Calculated properties

At the PBEsol+D3(BJ) level, ZnCl2 (P42/nmc) shows a mean atomic volume of 21.3 Å³ per atom. When ZnCl2 (P21/c) is measured, the volume is 25.10 Å³/atom (diffraction).
According to PET-OMat-S (machine-learned potential), cubic calcium fluoride ((110) biaxial strain, ε = +1%) has a mean atomic volume of 14.2 Å³ per atom. Measurements on unstrained CaF2 (Fm-3m) find a volume of 13.59 Å³/atom (diffraction).